Q: What does DFT-r2SCAN give for tetragonal Al1 Zr2 in I4/mmm (lattice fixed to that of Ti2Al)?
A: The computed E_gap is 0.00 eV.
When unstrained Al1 Zr2 (phase not stated) is measured, the band gap is 0 eV (metallic, no gap).

Q: What does BEEF-vdW give for monoclinic SeO2 (selenium(IV) oxide) in C2/c?
A: The V/N is 17.2 A^3/atom.
Measurements on SeO2 (P42/mbc) find a volume of 14.58 Å³/atom (139 K, diffraction).

Q: What does DFT-HSE06 give for NbGa in Cmcm (-1.5% biaxial strain in the (010) plane)?
A: The computed E_gap is 0.00 eV.

Task: estimate the M05-2X result for orthorhombic AgCNS ((001)-plane biaxial strain: -3%, cell clamped out of plane).
Answer: computed E_gap 6.09 eV
In experiments on AgCNS (C2/c), the band gap is 3.4 eV (powder, nanostructure, diffuse reflectance).

Q: What does DFT-PBEsol give for tetragonal Mo1 S4 Sr1 in I41/a?
A: The compression modulus is 38 GPa.

Q: What does DFT-PBEsol give for tetragonal Cu1 Ga1 In1 K1 Te4 in I-4?
A: The V/N is 32.0 A^3/atom.

Q: What does HISS give for L21 TiCu2Al (-0.8% biaxial strain parallel to (001))?
A: The computed E_gap is 0.00 eV.

Q: What does HSE12s give for orthorhombic Hf1 Pd2 Ti1 W2 in Imm2 (remark: without LO-TO splitting)?
A: The highest phonon wavenumber at q = 0 (without LO–TO splitting) is 294 cm-1.

Task: estimate the r2SCAN+rVV10 result for orthorhombic Co2 Rh3 Ta3 in Cmmm.
Answer: formation energy from the elements -0.30 eV/atom

Q: What does PET-OMat-S (machine-learned potential) give for VAu in P4/nmm?
A: The c11 is 169.9 GPa, the c12 is 146.8 GPa, the c13 is 119.9 GPa, the c33 is 155.3 GPa and the c44 is -43.04 GPa.

Q: What does DFT-HSE06 give for tetragonal ordered Zr0.25Ti0.75C in I4/mmm?
A: The average DOS within approximately ±0.2 eV of the Fermi level is 0.097 states/eV per atom.

Q: What does r2SCAN+rVV10 give for 6H-cadmium(II) iodide in P3m1?
A: The ρ_calc is 5.649 g cm⁻³, the mean nearest-neighbour distance is 2.995 angstrom, the a-axis length is 4.246 angstrom, the unit-cell parameter c is 20.68 angstrom and the ⟨d⟩ from the Cd site to its 6 NNs is 2.995 angstrom.
When CdI2 (α, hexagonal) is measured, the density is 5.67 g/cm³ (303 K).

Task: estimate the DFT-HSE06 result for trigonal ordered Rb0.5K2.5P in P3m1 (+0.75% biaxial strain parallel to (0001)).
Answer: lowest zone-center optical phonon frequency (negative if imaginary) 49.81 cm-1

Q: What does DFT-HSE06 give for rhombohedral Ba1 In1 Pd1 Zn1 in R3m (lattice fixed to that of BaAuZnIn)?
A: The computed E_gap is 0.00 eV.

Q: What does DFT-PBEsol give for trigonal Al1 As1 P1 Sc1 in P3m1?
A: The formation energy from the elements is -0.63 eV/atom.

Q: What does DFT-PBEsol give for orthorhombic As1 Ir1 Te1 in Pmn21 (+1% biaxial strain parallel to (100))?
A: The V/N is 20.6 A^3/atom.

Task: estimate the DFT-HSE06 result for cubic Fe1 Mn1 Nb2 in Fm-3m (remark: doubtful).
Answer: compression modulus 121 GPa

Task: estimate the DFT-r2SCAN result for trigonal Ge1 Mg4 O8 Si1 in P3m1.
Answer: lowest zone-center optical phonon frequency (negative if imaginary) 141.9 cm-1, mean κ_lat (T = 300 K) 6.412 W/m·K, lattice thermal conductivity perpendicular to the c axis at 300 K 4.714 W/m·K, κL along the c axis at 300 K 9.808 W/m·K and directionally averaged lattice thermal conductivity at 300 K without isotope scattering 6.525 W/m·K

Q: What does DFT-PBEsol give for trigonal Cd5 Hg1 Te6 in P31m?
A: The compression modulus is 41 GPa.

Task: estimate the DFT-HSE06 result for hexagonal Cu1 Sn1 Ta1 in P63/mmc.
Answer: V/N 16.9 A^3/atom

Task: estimate the Stillinger-Weber (force field) result for rhombohedral Cd4 Hg1 S1 Te4 in R3m.
Answer: G_VRH 21.03 GPa, Young's modulus (Voigt–Reuss–Hill average) 54.71 GPa, c11 76.08 GPa, c12 31.89 GPa, c13 29.19 GPa and c33 79.78 GPa

Q: What does DFT-PBEsol give for Zr4InO2S in P-6m2 (remark: doubtful)?
A: The ab-plane electron-phonon resistivity at 300 K is 176.0 μΩ-cm, the c-axis electron-phonon resistivity at 300 K is 185.4 μΩ-cm, the electron-phonon coupling strength λ is 1.015 and the average distance an electron travels between collisions at 300 K is 1.368 nm.

Q: What does DFT (LDA) give for tetragonal Ag2 As1 Cu1 Se4 in I-4?
A: The V/N is 23.2 A^3/atom.

Q: What does PBEsol+DMFT give for hexagonal C1 In1 V2 in P63/mmc?
A: The largest lasting magnetic moment of any d shell in the paramagnetic regime is 0.170 Bohr magnetons, the largest instantaneous d-shell magnetic moment is 1.821 Bohr magnetons and the quasiparticle mass enhancement 1/Z is 1.233.

Q: What does optB86b-vdW give for monoclinic Ge1 Hg2 Si1 Te2 in Pm (remark: doubtful: it includes the strain energy of another functional's geometry)?
A: The mixing energy relative to HgGeTe and HgSiTe in the P3m1 structure is 2.174 meV atom⁻¹.

Q: What does DFT-PBEsol give for trigonal Mg2 S1 Se3 Zn2 in P3m1 (-1% uniaxial deformation along [11-20])?
A: The lowest zone-center optical phonon frequency (negative if imaginary) is 35.82 cm-1, the mean electronic dielectric constant ε∞ is 5.770 and the long-wavelength refractive index n∞ averaged over polarisation directions is 2.402.

Q: What does SCAN give for cubic Ga3 Mg1 in Pm-3m?
A: The V/N is 17.6 A^3/atom.

Task: estimate the WC result for tetragonal Ag2 Au2 Ca1 in I4/mmm.
Answer: average DOS within approximately ±0.2 eV of the Fermi level 0.355 states/eV per atom

Task: estimate the DFT-PBEsol result for LiTlS2 in P-4m2.
Answer: formation energy from the elements -0.64 eV/atom

Q: What does vdW-DF3-opt1 give for tetragonal Hf2 Ru1 Zn1 in P4/mmm?
A: The average DOS within approximately ±0.2 eV of the Fermi level is 0.402 states/eV per atom and the average Fermi velocity is 3.490 10⁵ m/s.

Task: estimate the PET-MAD-S 1.6 (machine-learned potential) result for trigonal As1 B3 P1 Sb1 in P3m1 (-2.25% biaxial strain parallel to (0001)).
Answer: ΔE vs. the undeformed cell 16.80 meV atom⁻¹ and mean in-plane stress (negative in compression) -8.686 GPa

Q: What does PET-MAD-S 1.6 (machine-learned potential) give for monoclinic Ca2 Li1 Na1 P1 Sb1 in Pm?
A: The formation energy from the elements is -0.99 eV/atom.